Formula  Space group  System  experiment  Functional  Remark  Result
cadmium aluminum indium oxide CdAlInO<sub>4</sub>  Imma  -  -  PBE  -  ΔH<sub>f</sub> -1.91 eV per atom
yttrium scandium nitride YSc<sub>2</sub>N<sub>3</sub>  I4/mmm  (110)-oriented surface, film thickness 6.9 Å  -  AM05  -  electron affinity 2.83 eV
SnSi<sub>5</sub>C<sub>6</sub>  P3m1  Al<sub>Sn</sub> center, substitution level 1/4  -  PBEsol  -  unit cell dimension a 3.135 Å; cell parameter along the c axis 15.55 Å; average of the 4 shortest interatomic distances from the doping site 1.967 Å; relative variation of the volume per atom -1.603 %
indium gallium selenide InGaSe<sub>2</sub>  P6<sub>3</sub>mc  two-dimensional structure, 3L  -  optB88-vdW  doubtful  E<sub>vac</sub> − E<sub>VBM</sub> 5.89 eV
TaSiC<sub>2</sub>  P3m1  V<sub>C</sub><sup>0</sup> center (next to 4 Ta), 32-atom supercell  -  PBE  -  mean radial displacement of the defect's first coordination shell (positive outward) -0.195 Å; maximum host-atom displacement Δr<sub>max</sub> 0.271 Å
C40 NbSi2  P6222  (0001) surface, 10.9 Å film  -  LDA  doubtful: it includes the strain energy of another functional's geometry  γ<sub>surf</sub> 2.60 J/m2
WHfS<sub>2</sub>Te<sub>2</sub>  P3m1  -  -  LDA  -  DOS within ~0.4 eV of E<sub>F</sub> 0.440 states/eV per atom
hawleyite (CdS)  -  -  band gap 2.4 eV (zincblende, 300 K, direct)  r2SCAN  -  computed band gap E<sub>g</sub> 1.56 eV
intermetallic Fe<sub>4</sub>Ni  -  thin film exposing the (001) face, approximately 7 Å thick, with W on the outermost Fe sites  -  r2SCAN  doubtful  vacuum work function 4.80 eV
ferroelectric LiNbO3  R3c  (11-20) surface, 7.7 Å film  -  PBEsol  -  E<sub>vac</sub> − E<sub>VBM</sub> 7.20 eV
rutile TiO<sub>2</sub>(100) surface  P4<sub>2</sub>/mnm  film thickness 9.2 Å  TiO2 (P42/mnm): ionisation energy 8 eV ((110) face)  PBEsol  -  E<sub>vac</sub> − E<sub>VBM</sub> 7.71 eV
LiAsSe<sub>2</sub>(110) surface  C2/m  film thickness 10.9 Å  -  HSE06+D3(BJ)  -  electron affinity 4.53 eV
1T-TiTe<sub>2</sub>  P-3m1  two-dimensional structure, 2L  -  PBE+D3(BJ)  -  cleaving energy 0.66 J/m2
Ga<sub>10</sub>P<sub>8</sub>SbAs  Pm  -  -  SCAN  -  hole effective mass (harmonic mean over directions) 0.198 mₑ
moncheite (PtTe<sub>2</sub>)  -  As<sub>Te</sub> center, substitution level 1/18  -  MACE-MPA-0 (machine-learned potential)  doubtful: it includes the strain energy of another functional's geometry  substitution energy 0.48 eV
Si<sub>6</sub>ON<sub>7</sub>  P1  dopants far apart  -  r2SCAN+D3(BJ)  doubtful: it includes the strain energy of another functional's geometry  E<sub>int</sub> of the pair (< 0 for attraction) -2.073 eV